Computed values

| Compound | Space group | System | Method | Remark | top zone-centre optical mode [cm^-1] | experiment |
|---|---|---|---|---|---|---|
| HfSiO4 (hafnium(IV) silicate) | P-6m2 | ε_biax = -1% in the (10-10) plane | GGA-PBEsol | without LO-TO splitting | 1185 | unstrained HfSiO4 (I41/amd): highest zone-centre phonon = 1018 cm⁻¹ (Raman spectroscopy) |